Computed values

crystal  symmetry  case  experimental value  method  remark  result
TaNbO5  Pm, No. 6  -1% uniaxial strain along [100]  -  PBEsol  -  calculated Eg (direct) 2.413 eV
Zn3S2Se  C222, No. 21  +1.2% uniaxial strain along [010]  -  PBE+D4  -  calculated Eg (direct) 0.952 eV
Na4BaS2Cl2  P4/mmm, No. 123  -  -  PW91  -  directionally averaged hole effective mass (harmonic mean) 1.374 m₀
GeO2  Fm-3m  -  GeO2 (phase not stated): formation enthalpy -558 kJ/mol (298 K)  r²SCAN  -  ΔEf -1.10 eV/atom
K2NiF4-type Sr2TiO4  -  +0.75% biaxial strain in the (100) plane  unstrained Sr2TiO4 (I4/mmm): highest zone-centre phonon 578 cm⁻¹ (powder, Raman)  r²SCAN  without LO-TO splitting  highest Γ-point phonon frequency 552 cm-1
InBBi2  R3m  -  -  PET-OMAD-S (machine-learned potential)  -  ΔEf 0.53 eV/atom
Mo4Al2CO  P-3m1, No. 164  -  -  MACE-MPA-0 (machine-learned potential)  -  wavenumber of the lowest-lying optical phonon at the Brillouin zone centre (negative if imaginary) -299.4 cm-1
Na4GeO4  P-1  -  -  PBEsol  doubtful  directionally averaged hole effective mass (harmonic mean) 6.010 m₀